According to revPBE, wurtzite MgTe (space group P63mc) (+1% biaxial strain in the (0001) plane, other dimensions held) has a calculated VBM–CBM gap of 2.37 eV. In the lab, unstrained MgTe (β, wurtzite, P63mc) shows a band gap of 3.49 eV (direct).
According to MACE-MPA-0 (machine-learned potential), Sn3N4 (space group I-43d) has a volume per atom of 15.5 Å³ per atom.
According to PET-OMat-S (machine-learned potential), Hg₂SeTe (space group P3m1, trigonal) (fixed Cd₂SeTe cell) has a lowest q = 0 optical phonon frequency ν_opt (minus sign if imaginary) of 18.96 cm⁻¹.
At the DFT-PBE level, ZrNbSi₂ (zirconium niobium silicide) (space group Pmm2, orthorhombic) (fixed TiNbSi₂ cell) shows a N(E) within ~0.2 eV of EF of 0.527 states/eV per atom and a mean Fermi velocity ⟨vF⟩ of 5.385 10⁵ m/s.
According to DFT (r2SCAN), Na₂VOF₅ (space group P3₁, trigonal) has a net magnetization of 0.00 μ_B/atom.
According to PET-OMAD-S (machine-learned potential), CdSb (cadmium antimonide) (space group Pbca, orthorhombic) (ε_biax = -3% in the (010) plane) has a volume per atom of 27.3 Å³ per atom. When unstrained CdSb (Pbca) is measured, the volume is 28.46 Å³/atom (diffraction).
According to WC, InGaAl₂Se₆ (indium gallium aluminum selenide) (space group R3, rhombohedral) (uniaxial [11-20] strain of -1%) has a volume per atom of 22.2 Å³ per atom.
At the PBE+U level, Ag3MnO3 (space group P42/mnm) shows an enthalpy of formation of -0.79 eV atom⁻¹.
According to PBE0@PBE, Föppl-structure LiO (ε_biax = +1.5% in the (0001) plane) has a calculated VBM–CBM gap of 5.25 eV. When unstrained LiO (P63/mmc) is measured, the optical gap is 3.0 eV (powder, 295 K, UV/Vis diffuse reflectance).
At the vdW-DF-cx level, LiCuZr₄Sb₆ (lithium copper zirconium antimonide) (space group I-42m, tetragonal) shows a volume per atom of 22.4 Å³ per atom.
According to rev-vdW-DF2, cubic K₃Bi (under uniaxial strain of +2% in the [110] direction, other dimensions fixed) (remark: doubtful: the gap is so narrow that the bands may be crossed or inverted) has a calculated VBM–CBM gap of 0.13 eV.
According to DFT-PBE, HfWO₄ (hafnium tungsten oxide) (space group P2₁/c, monoclinic) (uniaxial [010] strain of -0.5%) has a volume per atom of 12.1 Å³ per atom.
At the DFT-PBEsol level, Mo₂W₃ intermetallic (space group C2/m, monoclinic) (fixed Nb₂W₃ cell) shows an average nearest-neighbor distance of 2.760 Å and a mean distance between the molybdenum site and the 14 closest atoms of 2.949 Å.
According to hybrid DFT (HSE06), LaCo₂BiO₆ (lanthanum cobalt bismuth oxide) (space group R32, rhombohedral) (fixed LaTi₂BiO₆ cell) has a net magnetization of 0.40 μ_B/atom.
At the MACE-MPA-0 (machine-learned potential) level, GeTiO₃ (space group Pm-3m, cubic) shows a K0 of 157 GPa.
According to DFT-PBE, PbCaHf₂O₆ (lead calcium hafnium oxide) (space group P4/mmm, tetragonal) (at 3 gigapascals) has a volume per atom of 13.6 Å³ per atom.